First-principles data

compound	space group	case	method	remark	result	experiment
Co2AlSi	Fm-3m	+0.8% biaxial strain in the (110) plane	PBEsol	-	density of states within about 0.2 eV of the Fermi level 0.368 states/eV per atom; mean Fermi velocity 4.858 10⁵ m/s; spin polarisation near the Fermi level 36.43 %; largest spin moment on one atom 0.600 μB; energy relative to the unstrained cell 1.717 meV/atom; mean in-plane stress, positive in tension 3.193 GPa	-
CaZnSn	F-43m	-	MS1	-	density of states within about 0.2 eV of the Fermi level 0.129 states/eV per atom	-
Lu3GeS2	P-3m1	-	SG4	-	density of states within about 0.2 eV of the Fermi level 0.339 states/eV per atom	-
ZrCoSi₂	R3̄m	-	MS2	-	density of states within about 0.2 eV of the Fermi level 0.525 states/eV per atom; mean Fermi velocity 4.417 10⁵ m/s	-
Ta₄CoSi	I422	-	SG4	-	density of states within about 0.2 eV of the Fermi level 0.892 states/eV per atom	-
zinc diphosphide (ZnP₂)	P3̄m1	-	HSE06	-	density of states within about 0.2 eV of the Fermi level 0.249 states/eV per atom; mean Fermi velocity 10.88 10⁵ m/s	-
In₄NAs₃	R3m	ε_biax = -0.8% in the (0001) plane	HSE06	-	density of states within about 0.2 eV of the Fermi level 0.061 states/eV per atom; energy relative to the unstrained cell 1.291 meV/atom; mean in-plane stress, positive in tension -1.019 GPa	-
Mg₄NiRh	Cmmm	ε_biax = -2% in the (010) plane	r2SCAN-L	-	density of states within about 0.2 eV of the Fermi level 0.396 states/eV per atom; energy relative to the unstrained cell 6.451 meV/atom; mean in-plane stress, positive in tension -2.840 GPa	-
aluminum (Al)	-	-	PBEsol	-	density of states within about 0.2 eV of the Fermi level 0.383 states/eV per atom; mean Fermi velocity 14.87 10⁵ m/s; Drude plasma energy (mean over directions) 12.41 eV; resistivity times mean free path, ρλ (mean over directions) 5.076 10⁻¹⁶ Ω m²	plasma energy = 14.75 eV (fcc, optical), product of resistivity and mean free path = 7.6 10⁻¹⁶ Ω m² (single crystal, by Fuchs' model, residual resistivity against thickness)
RhNiCu	P4mm	-	HSE06	-	density of states within about 0.2 eV of the Fermi level 0.407 states/eV per atom; spin polarisation near the Fermi level -43.46 %; largest spin moment on one atom 1.242 μB	-
B1 scandium monoselenide	-	-	PBEsol	-	density of states within about 0.2 eV of the Fermi level 0.594 states/eV per atom; mean Fermi velocity 6.679 10⁵ m/s; Drude plasma energy (mean over directions) 6.118 eV; resistivity times mean free path, ρλ (mean over directions) 9.336 10⁻¹⁶ Ω m²; energy relative to the P63/mmc structure 38.78 meV/atom	-
CaRhZn	Imma	-	r2SCAN	-	density of states within about 0.2 eV of the Fermi level 0.457 states/eV per atom; Drude plasma energy (mean over directions) 3.864 eV; resistivity times mean free path, ρλ (mean over directions) 16.60 10⁻¹⁶ Ω m²	-
CuBiOTe	P4/nmm	uniaxially strained by +0.75% along [100]	v2-sregTM	-	density of states within about 0.2 eV of the Fermi level 0.078 states/eV per atom	-
Mo₂Nb₃N₅	P6̄m2	-	mBEEF	-	density of states within about 0.2 eV of the Fermi level 0.391 states/eV per atom	-
MgSr₂Al₇	P4̄m2	in the MgLa₂Al₇ lattice	WC	doubtful	density of states within about 0.2 eV of the Fermi level 0.253 states/eV per atom	-
2H-tantalum(IV) sulfide	P6₃/mmc	uniaxially strained by -1.5% along [112̄0]	rVV10	-	density of states within about 0.2 eV of the Fermi level 0.809 states/eV per atom; energy relative to the unstrained cell 2.312 meV/atom; uniaxial stress, positive in tension -2.598 GPa	-
SnSi₄C₂Ge₃	Imm2	-	r2SCAN	-	density of states within about 0.2 eV of the Fermi level 0.118 states/eV per atom	-
TaWS₂Se₂	P3m1	ε_biax = +3% in the (0001) plane	HSE06+D3(BJ)	-	density of states within about 0.2 eV of the Fermi level 0.359 states/eV per atom; energy relative to the unstrained cell 27.63 meV/atom; mean in-plane stress, positive in tension 7.683 GPa	-
TaMoS3Te	P3m1	-2% biaxial strain in the (0001) plane	r2SCAN+SOC	doubtful: a missing or small moment may come from starting with too little spin, or none	density of states within about 0.2 eV of the Fermi level 0.692 states/eV per atom; largest spin moment on one atom 0.031 μB	-
Hf₄PtPd	P4/mmm	uniaxially strained by +2.4% along [001]	PBEsol	-	density of states within about 0.2 eV of the Fermi level 0.572 states/eV per atom; uniaxial stress, positive in tension 1.978 GPa	-
tetracobalt nitride (Co₄N)	Pm3̄m	ε_biax = +2.4% in the (001) plane	PBEsol	-	density of states within about 0.2 eV of the Fermi level 1.329 states/eV per atom; spin polarisation near the Fermi level -79.28 %; largest spin moment on one atom 1.946 μB; energy relative to the unstrained cell 16.69 meV/atom; mean in-plane stress, positive in tension 10.79 GPa	Co4N (Pm-3m): ordered moment = 1.43 μB (film, for Co, 300 K, XMCD)
HfZrVN₃	P3m1	in the HfZrTiN₃ lattice	r2SCAN	-	density of states within about 0.2 eV of the Fermi level 0.512 states/eV per atom; Drude plasma energy (mean over directions) 5.485 eV; Drude plasma energy (in the basal plane) 5.569 eV; Drude plasma energy (along c) 5.313 eV; resistivity times mean free path, ρλ (mean over directions) 8.765 10⁻¹⁶ Ω m²; resistivity times mean free path, ρλ (in the basal plane) 7.824 10⁻¹⁶ Ω m²	-
Sc₃Co	P6₃/mmc	-	LDA	-	density of states within about 0.2 eV of the Fermi level 1.474 states/eV per atom	-
Mn₃Ru	Pm3̄m	-	HSE06	doubtful: a missing or small moment may come from starting with too little spin, or none	density of states within about 0.2 eV of the Fermi level 0.817 states/eV per atom	-